DFT results

Task: estimate the r2SCAN+D3(BJ)-ATM result for tetragonal TcKRb2O4 (I-4).
Answer: atomic volume 19.7 Å³/atom

Q: What does DFT (PBEsol) give for rhombohedral ZnPdSr2 (R3m)?
A: The atomic volume is 32.1 Å³/atom.

Q: What does DFT (r2SCAN) give for GeSe2 (I-42d) (+3% biaxial strain in the (110) plane, other dimensions held)?
A: The lowest optical phonon frequency at Γ (imaginary shown as negative) is 52.10 1/cm, the direction-averaged optical dielectric constant is 6.224 and the isotropically averaged refractive index n(λ → ∞) is 2.495.
When unstrained GeSe2 (phase not stated) is measured, the refractive index is 2.65 (at 589 nm, least principal value).

Task: estimate the DFT (PBEsol) result for tetragonal InPd7 (I4/mmm) (+3% strain along [100], no Poisson relaxation).
Answer: calculated band gap 0.00 eV

Task: estimate the DFT (r2SCAN) result for tetragonal In2CuZr (P4/mmm) (at the lattice parameters of ZrAgIn2).
Answer: calculated band gap 0.00 eV

Q: What does PET-OMAD-S (machine-learned potential) give for tetragonal IrRuBaAs2 (I-4m2) (remark: without LO-TO splitting)?
A: The ω_max(Γ) is 262 1/cm.

Q: What does hybrid DFT (HSE06) give for tetragonal ordered Mg0.5Cd0.5Te (P4/mmm)?
A: The calculated band gap is 0.00 eV.

Q: What does hybrid DFT (HSE06) give for orthorhombic PbSnGe2 (Pmc2_1)?
A: The calculated band gap is 0.00 eV.

Q: What does DFT (PBEsol) give for tetragonal BiNa3S4 (I-42m) (remark: without LO-TO splitting)?
A: The ω_max(Γ) is 320 1/cm.

Task: estimate the HSEsol result for cubic InCuNiTi (F-43m).
Answer: second-order elastic constant C44 89.50 GPa, Poisson's ratio (Voigt–Reuss–Hill average) 0.336, polycrystalline longitudinal sound velocity 5.295 km s⁻¹, transverse acoustic velocity v_T in polycrystalline form 2.632 km s⁻¹ and Debye temperature Θ_D from the average sound velocity 365.1 K

Q: What does DFT (r2SCAN) give for tetragonal SnCdK2S4 (I-42m) (under 4.5 GPa pressure)?
A: The lattice parameter along the a axis is 7.424 angstrom, the unit-cell parameter c is 6.584 angstrom, the ρ is 4.005 g/cm3, the mean nearest-neighbour distance is 2.604 angstrom, the minimum distance from Sn to its nearest neighbors is 2.401 angstrom and the distance from tin to the furthest atom in its first coordination sphere is 2.401 angstrom.
Measurements on SnCdK2S4 (monoclinic) at ambient pressure find a density of 3.209 g/cm³ (X-ray density).

Q: What does DFT (PBEsol) give for SrAg5 (P6/mmm) (-1.5% biaxial strain in the (11-20) plane)?
A: The atomic volume is 20.6 Å³/atom.
Experimentally, unstrained SrAg5 (P6/mmm) has a volume of 21.29 Å³/atom (diffraction).